r²SCAN run on Cs2AgSbCl6 double perovskite [Fm-3m] finished: E_form = -1.52 eV per atom
r2SCAN+rVV10 run on rock-salt PbTe [Fm-3m] finished: longitudinal sound velocity = 3.16 km s⁻¹, transverse sound velocity = 1.84 km s⁻¹, Debye temperature = 178 K; vs experimental value: longitudinal speed of sound 2910 m/s (300 K, ultrasonic pulse-echo), transverse speed of sound 1600 m/s (NaCl type), Debye temperature 125 K (cubic, single crystal)
LAK run on Y-Cu compound YCu2 [Imma, #74] finished: bulk modulus K = 78 GPa
r2SCANh run on monoclinic ZrO2 [P21/c] finished: elastic constant C33 = 256 GPa, elastic constant C44 = 90.1 GPa, elastic constant C66 = 133 GPa
r2SCANh run on γ-Si3N4 [Fd-3m, #227] finished: atomic volume = 8.2 A^3/atom; vs experimental value: Si3N4 (P63/m): volume 10.42 Å³/atom (diffraction)
RPA run on cubic perovskite TiBaO3, r2SCAN-optimized structure finished: energy of cohesion = 6.11 eV per atom
revPBE run on cubic NaClO3 finished: high-frequency dielectric constant ε∞ = 2.20; vs experimental value: electronic permittivity 2.26 (square of refractive index, labelled sodium D line)
PET-OMat, Reuss's bound at 300 K, on a structure that the potential relaxed and DFT didn't run on geikielite (TiMgO3) [R-3, #148] finished: bulk modulus K = 149 GPa; vs experimental value: bulk modulus 161 GPa (single crystal, high-pressure single-crystal X-ray diffraction)
PBE0 run on scheelite-type HfGeO4 finished: elastic constant C33 = 342 GPa, elastic constant C44 = 85.2 GPa, elastic constant C66 = 117 GPa
HSE06 run on layered perovskite RuSr2O4 [I4/mmm, #139] finished: unit-cell parameter a = 3.873 angstrom, unit-cell edge length c = 12.709 angstrom; vs experimental value: a = 3.869, c = 12.764 Å (K2NiF4 type)
revTPSS run on K3CdB5O10 [P21/c] (remark: it relaxed far from the starting structure) finished: atomic volume = 14.7 A^3/atom; vs experimental value: volume 13.75 Å³/atom (296 K, diffraction)
PBE0 run on pyrochlore Zr2Nd2O7 finished: Debye temperature = 537 K; vs experimental value: Debye temperature 514 K (pyrochlore, powder, calorimetric, heat capacity)
r2SCAN+D4 run on theta-Fe4Al13 [C2/m] finished: atomic volume = 14.0 A^3/atom
r2SCAN+D3 run on Ruddlesden-Popper Zr2Ba3S7 [P42/mnm, #136] finished: atomic volume = 26.6 A^3/atom; vs experimental value: volume 26.32 Å³/atom (153 K, diffraction)
HSE06 run on CaC2 (calcium carbide) [I4/mmm, #139] finished: unit-cell parameter a = 3.878 angstrom, unit-cell edge length c = 6.380 angstrom; vs experimental value: a = 3.87, c = 6.37 Å (C11 tetragonal)
DD-r2SCANH with spin-orbit coupling run on orthorhombic I, geometry from r2SCAN plus rVV10 nonlocal correlation finished: calculated bandgap = 1.38 eV; vs experimental value: band gap 1.3 eV
r2SCAN, at 300 K with vibrations run on EuIrGe3 [I4mm] finished: atomic volume = 19.9 A^3/atom
revTPSS run on Mg10Si3O18H4 [Pnn2, #34] finished: elastic constant C33 = 275 GPa, elastic constant C44 = 87.2 GPa, elastic constant C66 = 87.3 GPa
revPBE+D3 run on USi3 [Pm-3m] finished: E_form = -0.54 eV per atom; vs experimental value: formation enthalpy -31.2 kcal/mol (298 K)
LDA run on fcc Ca [Fm-3m, #225] finished: unit-cell parameter a = 5.336 angstrom; vs experimental value: a = 5.588 Å (ccp, 298 K, average of several determinations)
B3LYP run on wakefieldite (VYO4) finished: highest phonon frequency as q → 0 including the nonanalytic term = 966 cm⁻¹
RPBE run on BaTe4O9 [C2/c] (remark: of the electrons alone, at long wavelengths) finished: index of refraction (n) = 1.99, optical anisotropy Δn = 0.260
PBE+U run on Li2Mo2O11Se2 [Pmn21, #31] finished: unit-cell parameter a = 8.426 angstrom, lattice parameter b = 17.011 angstrom, unit-cell edge length c = 19.646 angstrom
r²SCAN run on Pd3Si [Pnma] finished: atomic volume = 14.5 A^3/atom